With AM05, we obtain for Li<sub>4</sub>In<sub>2</sub>GaAs (lithium indium gallium arsenide) (No. 166) an average DOS within approximately ±0.2 eV of the Fermi level of 0.288 states/eV per atom.
With HSE06@PBE, we obtain for alpha-LiAlO<sub>2</sub> a computed energy band gap of 8.01 eV.
Calculations on β-SiC ([001] axis strained uniaxially by -2.4%) with HSE06@PBE yield a computed energy band gap of 1.92 eV. Experimentally, unstrained SiC (3C, F-43m) has a band gap of 2.36 eV (300 K).
With DFT (PBE), we obtain for brunogeierite (GeFe<sub>2</sub>O<sub>4</sub>) a total magnetic moment per atom of 1.14 Bohr magnetons per atom.
With DFT (PBEsol), we obtain for Mg3 Pb5 S7 Se1 (No. 160) ((0001) plane strained biaxially by +1.6%, remaining dimensions unchanged) a computed direct band gap of 0.584 eV.
With DFT (PBEsol), we obtain for InScO<sub>3</sub> (indium scandium oxide) (No. 146) a computed direct band gap of 3.109 eV.
With GFN1-xTB (tight binding), we obtain for ordered CoGe<sub>0.25</sub>Si<sub>0.75</sub> (No. 4) (at 7.5 gigapascals) a cell volume per atom of 11.2 Å³ per atom.
With HSE06+D3(BJ), we obtain for Cd5S2SeTe2 (I-4m2) a computed direct band gap of 1.226 eV.
With DFT (PBEsol), we obtain for GdTaO4 (P2/c) (+1% biaxial strain in the (001) plane) a lattice parameter along the a axis of 5.207 Å, a b of 5.530 Å, a lattice constant c of 5.299 Å, a crystallographic density D<sub>x</sub> of 8.821 g/cc, a ⟨d<sub>NN</sub>⟩ of 1.989 Å and a shortest O–X distance (X in the first shell) of 1.881 Å. Measurements on GdTaO4 (P2/c) find a = 5.17 Å (on the paper's own axes).
Calculations on Pb2CGe (R3m) with DFT (PBE) yield an average DOS within approximately ±0.2 eV of the Fermi level of 0.279 states/eV per atom, a mean Fermi velocity ⟨v<sub>F</sub>⟩ of 5.474 10⁵ m/s, a G<sub>H</sub> of 20.49 GPa, a Young's modulus E in the Hill approximation of 53.71 GPa, a C<sub>11</sub> of 74.53 GPa and a C<sub>12</sub> of 35.20 GPa.
Calculations on MgZn2S2Se (P3m1) with DFT (PBE) yield a cell volume per atom of 22.3 Å³ per atom.
Calculations on ordered Ge<sub>0.25</sub>Si<sub>0.75</sub> (No. 156) ((0001) plane strained biaxially by +3%, remaining dimensions unchanged) with CHGNet 0.3.0 (machine-learned potential) yield an E<sub>strained</sub> − E<sub>unstrained</sub> of 13.60 meV per atom and an average in-plane stress (tensile positive) of 3.094 GPa.
With DFT (PBE), we obtain for cubic BaTiO3 (Pm-3m) (started as Pm-3m) a cell volume per atom of 13.1 Å³ per atom. In the lab, BaTiO3 (Pm-3m) shows a volume of 12.87 Å³/atom (diffraction).
Calculations on KLaTi<sub>2</sub>O<sub>6</sub> (potassium lanthanum titanium oxide) (No. 225) with LDA+U (remark: without LO-TO splitting) yield a highest-frequency Γ mode without LO–TO splitting of 865 cm^-1.
With WC, we obtain for Ba2OI2 (Cmmm) (+1% uniaxial strain along [010]) an E<sub>strained</sub> − E<sub>unstrained</sub> of 0.269 meV per atom and a longitudinal stress in uniaxial tension (+) or compression (−) of 0.277 GPa.
With rev-vdW-DF2, we obtain for Sn4NbS2Se8 (P-3m1) (at 6 GPa) a computed energy band gap of 0.00 eV.
Calculations on LaPdGa<sub>6</sub> intermetallic (No. 123) ((110) plane strained biaxially by -2.4%) with PET-OMAD-S (machine-learned potential) yield a cell volume per atom of 18.4 Å³ per atom.
Calculations on NbMoS<sub>4</sub> (niobium molybdenum sulfide) (No. 187) ([11-20] axis strained uniaxially by +1.5%) with MS2 yield an average DOS within approximately ±0.2 eV of the Fermi level of 0.423 states/eV per atom.
Calculations on PbSb2Te4 (R-3m) with rev-vdW-DF2 yield a cell volume per atom of 33.2 Å³ per atom.
With DFT (PBE), we obtain for Cs<sub>4</sub>BiTaCl<sub>12</sub> (cesium bismuth tantalum chloride) (No. 166) a reciprocal of the direction-averaged inverse hole effective mass of 3.328 m0.
Calculations on AgAu<sub>2</sub>N (silver gold nitride) (No. 123) with SevenNet-0 (machine-learned potential) yield an E<sub>f</sub> of 0.70 eV per atom.
Calculations on InS (indium sulfide) (No. 187) with SevenNet-0+D3(BJ) (machine-learned potential) yield a cell volume per atom of 26.0 Å³ per atom. In the lab, InS (Pnnm) shows a volume of 23.29 Å³/atom (diffraction).
With SevenNet-l3i5 (machine-learned potential), we obtain for a two-dimensional (2D) nanosheet of Nb1 Se1 Te1 a lowest optical phonon frequency at Γ (imaginary shown as negative) of 90.21 cm^-1.
With DFT (PBEsol), we obtain for VTi<sub>3</sub>Si<sub>4</sub> (vanadium titanium silicide) (No. 47) ((001) plane strained biaxially by +0.5%) an average DOS within approximately ±0.2 eV of the Fermi level of 0.635 states/eV per atom, an E<sub>strained</sub> − E<sub>unstrained</sub> of 0.506 meV per atom and an average in-plane stress (tensile positive) of 0.959 GPa.
Calculations on Ni<sub>2</sub>InSb (nickel indium antimonide) (No. 4) with WC yield an average DOS within approximately ±0.2 eV of the Fermi level of 0.497 states/eV per atom.
With DFT (PBEsol), we obtain for ZrS<sub>2</sub> (zirconium sulfide) (No. 14) a lowest optical phonon frequency at Γ (imaginary shown as negative) of 77.67 cm^-1.
Calculations on Ti2NbMoAl12 (Pmmm) with PW91 yield an average DOS within approximately ±0.4 eV of the Fermi level of 0.294 states/eV per atom.
Calculations on IrAl<sub>3</sub> intermetallic (No. 166) ([1-100] axis strained uniaxially by -0.8%) with LAK (remark: doubtful) yield a mean Fermi velocity ⟨v<sub>F</sub>⟩ of 6.890 10⁵ m/s.
Calculations on Ba1 Ge1 O9 Si3 (No. 188) with rigid-ion Morse (force field) (remark: without LO-TO splitting) yield a highest-frequency Γ mode without LO–TO splitting of 1038 cm^-1.
With DFT (LDA), we obtain for CoNiSi4 (C2/m) (+3% biaxial strain in the (001) plane, other dimensions held) an E<sub>strained</sub> − E<sub>unstrained</sub> of 27.52 meV per atom and an average in-plane stress (tensile positive) of 10.98 GPa.
Calculations on B2 MgSc (optimized from the CsCl prototype) with DFT (LDA) (remark: doubtful: it includes the strain energy of another functional's geometry) yield an energy relative to the CuPt-type phase of -60.63 meV per atom.
With SevenNet-l3i5 (machine-learned potential), we obtain for InGaAl2O6 (R3) (-1.2% uniaxial strain along [0001]) a cell volume per atom of 9.9 Å³ per atom.